Simulation summary

Compound, Space group, experiment, Method, Remark, Result
NaPrCu₂F₈, I422, -, HSE06, 4f moments left out, sizes of the largest moments within atomic spheres (Cu) 0.81 μB
Y₂CuB₄O₁₀, P2₁/c, -, HSE06, -, sizes of the largest moments within atomic spheres (Cu) 0.75 μB
Ca3Fe2(SeO3)6, R-3c, -, HSE06, -, sizes of the largest moments within atomic spheres (Fe) 4.09 μB
Rb3MnCl5, I4/mcm, -, HSE06, -, sizes of the largest moments within atomic spheres (Mn) 4.31 μB
ScMoF6, Fm-3m, -, HSE06, -, sizes of the largest moments within atomic spheres (Mo) 1.75 μB
Pr₃RuCl₃, Pnma, -, HSE06, 4f moments left out, sizes of the largest moments within atomic spheres (Pr) 0.13 μB
double perovskite Sr₂NiIrO₆, P2₁/c, -, HSE06, -, sizes of the largest moments within atomic spheres (Ni) 1.72 μB; sizes of the largest moments within atomic spheres (Ir) 1.23 μB; sizes of the largest moments within atomic spheres (O) 0.21 μB
Sr₂Pb₂CuFeO₆, Pmc2₁, -, HSE06, -, sizes of the largest moments within atomic spheres (Fe) 3.91 μB
KVPO₄·H₂O, Pmn2₁, -, HSE06, -, sizes of the largest moments within atomic spheres (V) 2.26 μB
C₁₁H₁₁CuNO₇, P1̄, -, HSE06, -, sizes of the largest moments within atomic spheres (Cu) 0.77 μB
LiCuVO₄, Imma, "ordered moment = 0.31 μB (orthorhombically distorted inverse spinel, single crystal, for Cu, elastic neutron diffraction)", HSE06, -, sizes of the largest moments within atomic spheres (Cu) 0.76 μB
CaIrCl6, C2/m, -, HSE06, -, sizes of the largest moments within atomic spheres (Ir) 0.58 μB
Rb2ScV3F12, R-3m, -, HSE06, -, sizes of the largest moments within atomic spheres (V) 2.02 μB
LiCoPdF6, P42nm, -, HSE06, -, sizes of the largest moments within atomic spheres (Co) 2.62 μB; sizes of the largest moments within atomic spheres (Pd) 0.65 μB
Ca₃VI₈, R3̄m, -, HSE06, -, sizes of the largest moments within atomic spheres (V) 2.73 μB
AlNb₄Te₈, R3m, -, HSE06, -, sizes of the largest moments within atomic spheres (Nb) 0.67 μB
BiCr₂IrO₈, Cmmm, -, HSE06, -, sizes of the largest moments within atomic spheres (Cr) 2.39 μB; sizes of the largest moments within atomic spheres (Ir) 0.81 μB; sizes of the largest moments within atomic spheres (O) 0.16 μB
Cs₂KCu₂Cl₆, C2/m, -, HSE06, -, sizes of the largest moments within atomic spheres (Cu) 0.36 μB
NiNb₂O₆, C2/m, -, HSE06, -, sizes of the largest moments within atomic spheres (Ni) 1.71 μB
Ag₂OF, Imma, -, HSE06, -, sizes of the largest moments within atomic spheres (Ag) 0.41 μB; sizes of the largest moments within atomic spheres (O) 0.22 μB
Ag3MoCl8, C222, -, HSE06, -, sizes of the largest moments within atomic spheres (Mo) 1.72 μB; sizes of the largest moments within atomic spheres (Ag) 0.27 μB; sizes of the largest moments within atomic spheres (Cl) 0.14 μB
Mn₇O₁₂, Im3̄, -, HSE06, -, sizes of the largest moments within atomic spheres (Mn) 3.36 μB
AcCoTcO₆, P312, -, HSE06, -, sizes of the largest moments within atomic spheres (Tc) 0.57 μB
Ag₅Cu₃(PO₄)₄, C2/c, -, HSE06, -, sizes of the largest moments within atomic spheres (Cu) 0.78 μB; sizes of the largest moments within atomic spheres (Ag) 0.36 μB; sizes of the largest moments within atomic spheres (O) 0.13 μB